DFT results

formula; symmetry; system; theory; remark; result; measured
Ni2GeSi; #31; (010) surface plane, 15.7 Å slab; DFT (PBEsol); -; WF 4.7 eV; -
CuAg2TeS3Cl; #8; -; AM05; -; computed VBM–CBM gap 1.0 eV; -
SnGeSiN4; Imma; Sb substituting for Ge, 1 in 4; revPBE; doubtful: it includes the strain energy of another functional's geometry; substitutional energy 2.5 eV; -
yuanjiangite (AuSn); -; (10-10) surface plane, 3.8 Å slab; DFT (PBEsol); -; WF 4.4 eV; -
MnBi2Te4; #166; -; DFT-LDA; doubtful: it includes the strain energy of another functional's geometry; enthalpy of formation -0.1 eV/atom; -
β-Ta2N; -; (10-10) surface plane, 9.1 Å slab; DFT (PBEsol); -; near-Fermi-level density of states (DOS, window half-width ≈ 0.2 eV) 0.675 states/eV per atom; -
Hf2Zr2C3; #160; -; DFT (PBEsol); -; enthalpy of formation -0.9 eV/atom; -
GaS; #186; sheet, number of layers: 2; HSE06@PBE; -; computed direct band gap 3.075 eV; bulk GaS (P63/mmc): smallest direct gap 2.8 eV (298 K, approximate one-photon absorption edge)
AuCuO; #67; neutral point defect V_O, 24-site supercell; DFT (PBE); -; "average outward displacement of the defect's nearest neighbors -0.356 Å; maximum host-atom displacement 0.476 Å"; -
Co; #227; (001) surface plane, 6.0 Å slab; DFT (PBE); -; magnetic moment 1.8 μ_B/atom; -
half-Heusler LaPtBi; F-43m; neutral B interstitial, 24-atom cell; r2SCAN meta-GGA; -; "M_tot per cell 1.063 μ_B; maximum spin magnetic moment on a single atom 0.324 μ_B"; -
SbPO4; #11; sheet, number of layers: 2; DFT-LDA; -; computed direct band gap 4.283 eV; -
RhIrO4; #65; (010) surface plane, 6.4 Å slab; PW91; doubtful: it includes the strain energy of another functional's geometry; surface energy 1.2 J/m2; -
GaAl3O6; #148; -; DFT (PBEsol); -; "lattice parameter a 4.839 Å; c 13.89 Å; mass per unit volume 4.362 g/cc; ⟨dNN⟩ 1.863 Å; shortest interatomic distance 1.841 Å"; -
B4SbAs3; #215; -; AM05; -; volume 15 Å^3/atom; -
Heusler Ru2TiSn; #225; -; DFT-LDA; -; Fermi velocity averaged over the Fermi surface 2.075 10⁵ m/s; -
calcite-type GaBO3; R-3c; neutral Ga-on-B antisite, 40-atom cell, from the pure elements; DFT (PBEsol); doubtful: it includes the strain energy of another functional's geometry; formation enthalpy 3.1 eV; -
In3Ga2As5; #119; (100) surface plane, 4.3 Å slab; DFT-LDA; doubtful: it includes the strain energy of another functional's geometry; surface energy 0.6 J/m2; -
InAl2As3; P3m1; Si substituting for Al (site 2 of 2), 1 in 8; DFT (PBEsol); -; substitutional energy 1.6 eV; -
Sn2S3Se; #12; sheet, number of layers: 2; HSE06@PBE; -; computed VBM–CBM gap 1.7 eV; -
HfZrSi2; #11; (010) surface plane, 3.8 Å slab; DFT (PBE); -; WF 3.9 eV; -
ZrTiCSe; R3m; S substituting for Se, 1 in 7; DFT (PBEsol); -; near-Fermi-level density of states (DOS, window half-width ≈ 0.4 eV) 0.375 states/eV per atom; -
α-Si3N4; -; neutral point defect Si_i, supercell of 28 atoms, under silicon-rich conditions; DFT (PBE); -; formation enthalpy 5.8 eV; -
Pd; Fm-3m; -; DFT (PBE); -; volume 15 Å^3/atom; volume 14.71 Å³/atom (diffraction)